First-principles data

revPBE run on tetragonal PtNiGeSi (space group P4mm) finished: DOS near EF (about ±0.2 eV) = 0.286 states/eV per atom, mean magnitude of the group velocity on the Fermi surface = 5.921 10⁵ m/s
r2SCAN meta-GGA run on trigonal MgCd4ZnS6 (space group P3m1), Ag incorporated on the Cd sublattice (site 3 of 4), 1 of 16 replaced (remark: doubtful: the moment doesn't fit the electron count, so bands are partly filled on this k-mesh) finished: net spin magnetization integrated over the cell = 0.791 μB, maximum atom-resolved spin moment = 0.164 μB
PBE+D3(BJ) run on monoclinic chromium(II) bromide (space group C2/m), free-standing 2D crystal, layer count 1 (remark: not the ground state) finished: cleavage energy = 0.25 J m-2
DFT (PBEsol) run on Nb2Mo3 (space group C2/m), (100) surface, 13.0 Å film finished: calculated band gap Eg = 0.00 eV
DFT (PBE) run on cubic ZnCd3S4 (space group P-43m), Br incorporated on the S sublattice, 1 of 16 replaced finished: calculated width of the largest electronic gap close to EF = 1.132 eV, calculated energy gap between occupied and unoccupied states = 0.000 eV
DFT (PBE) run on rock-salt gadolinium nitride(001) surface, slab thickness = 15.0 Å (remark: doubtful) finished: E_vac − EF = 2.82 eV
DFT (PBEsol) run on monoclinic Ba2Ni5Ge4(100) surface (space group C2/m), slab thickness = 10.8 Å finished: calculated band gap Eg = 0.00 eV
DFT-LDA run on FePt2Hg (space group P4/mmm) finished: magnetic moment per atom = 0.90 Bohr magnetons per atom
rVV10 run on rucklidgeite (PbBi2Te4) (space group R-3m), neutral Pb-on-Te antisite (3-fold site), 28-atom cell, from the pure elements finished: energy of formation = 1.23 eV
GFN1-xTB (tight binding) run on monoclinic Ga3AlAsP2Sb (space group Cm) finished: enthalpy of mixing ΔH_mix from the R3m end members Ga3AlAs3Sb and Ga3AlP3Sb = -15.73 meV per atom
rev-vdW-DF2 run on PdSeS (space group P21/c), neutral Se vacancy, 24-atom cell, from the pure elements finished: energy of formation = 1.52 eV
DFT (PBEsol) run on GeSb2SeTe3, Bi incorporated on the Te sublattice (next to 3 Ge) in a sheet, 1 of 12 replaced finished: unit-cell parameter a = 4.133 Å, thickness between the outermost atoms = 10.82 Å, average distance from the dopant site to its 3 nearest neighbors = 2.809 Å, relative change in area per atom = -0.157 %
PET-MAD-S 1.6 (machine-learned potential) run on monoclinic TaNbP2 (space group Pc) finished: bulk modulus B0 = 170 GPa
PBEsol+D3 run on monoclinic GeSi2N4(100) surface (space group P21/m), slab thickness = 13.5 Å finished: E_vac − E_VBM = 6.88 eV
AM05 run on tetragonal YSi2NbO8 (space group I-4), N incorporated on the O sublattice (site 1 of 2), 1 of 16 replaced (remark: doubtful: it includes the strain energy of another functional's geometry) finished: ΔE_sub = 4.47 eV
PBEsol+D3 run on chalcopyrite ZnSnP2 (space group I-42d), (110) surface, 4.0 Å film (remark: doubtful: it includes the strain energy of another functional's geometry) finished: specific surface energy = 0.86 J m-2
DFT (PBEsol) run on rhombohedral KNbO3 (space group R3m), Sr substituting for K, 25% Sr (remark: doubtful) finished: net spin magnetization integrated over the cell = 0.000 μB, maximum atom-resolved spin moment = 0.000 μB
HSE06@PBE run on rock-salt YN (space group Fm-3m), (001) surface, 4.9 Å film finished: calculated smallest direct gap = 1.781 eV [expt.: bulk YN (Fm-3m): smallest direct gap 1.45 eV (powder, optical absorption edge)]
DFT-LDA run on Ga2AlAs3 (space group Imm2), (100) surface, 6.0 Å film finished: calculated band gap Eg = 0.30 eV
MACE-MPA-0 (machine-learned potential) run on tetragonal HfCoNiSi2 (space group I-4m2) finished: bulk modulus B0 = 173 GPa
DFT (PBEsol) run on tetragonal RuRh2PtAl4 (space group P4mm) finished: unit-cell parameter a = 3.015 Å, cell parameter along the c axis = 11.79 Å, ρ_calc = 9.452 g cm⁻³, average nearest-neighbor distance ⟨dNN⟩ = 2.563 Å, Pt–neighbour distance averaged over the 8 closest atoms = 2.637 Å
DFT (PBEsol) run on orthorhombic CsAg2I3 (space group Cmcm) finished: hole effective mass mh* harmonically averaged over directions = 0.743 m_0, G_VRH = 5.36 GPa, modulus of elasticity (Hill average) = 13.90 GPa, Poisson's ratio (Voigt–Reuss–Hill average) = 0.296, polycrystalline longitudinal sound velocity = 1.882 km s⁻¹, polycrystalline transverse sound velocity = 1.012 km s⁻¹
PBE+D3(BJ) run on monoclinic As2SSeBr2 (space group P21/m) (remark: doubtful) finished: hole effective mass mh* harmonically averaged over directions = 2.135 m_0
DFT (PBE) run on monoclinic VMoGe4(010) surface (space group P21/m), slab thickness = 6.9 Å finished: DOS near EF (about ±0.2 eV) = 0.750 states/eV per atom
r2SCAN meta-GGA run on orthorhombic Pd3P(010) surface (space group Pnma), slab thickness = 7.4 Å (remark: doubtful: it includes the strain energy of another functional's geometry) finished: specific surface energy = 1.30 J m-2
WC run on Sc2TaNbO8 (space group C2) (remark: doubtful: it includes the strain energy of another functional's geometry) finished: formation energy per atom = -3.17 eV atom⁻¹
DFT (PBEsol) run on cubic MnZn(110) surface (space group Pm-3m), slab thickness = 10.4 Å finished: average nearest-neighbor distance ⟨dNN⟩ = 2.543 Å, z_max − z_min of the slab's atomic positions = 8.575 Å, shortest interatomic distance d_min = 2.531 Å
DFT (PBE) run on anatase hafnium oxide, neutral interstitial Hf, 30-atom simulation cell, O-rich chemical potentials (remark: doubtful) finished: energy of formation = 15.15 eV
PET-OMat-S (machine-learned potential) run on TaWMoP3 (space group P3m1), neutral P vacancy (next to 3 Mo and 3 Ta), 24-atom cell, from the pure elements finished: energy of formation = 3.43 eV
DFT (PBEsol) run on trigonal TaWSi2C4 (space group P3m1), neutral Ta-site vacancy, pure-element reservoirs, 32-atom supercell (remark: doubtful: it includes the strain energy of another functional's geometry) finished: energy of formation = 4.13 eV
PET-OMat-S (machine-learned potential) run on rhombohedral W4Cr (space group R-3m) finished: G_VRH = 126.9 GPa, modulus of elasticity (Hill average) = 329.9 GPa, c11 = 443.4 GPa, c12 = 190.0 GPa, c13 = 191.5 GPa, c33 = 442.6 GPa
DFT-LDA run on cubic palladium diselenide (space group Pa-3) finished: unit-cell parameter a = 6.103 Å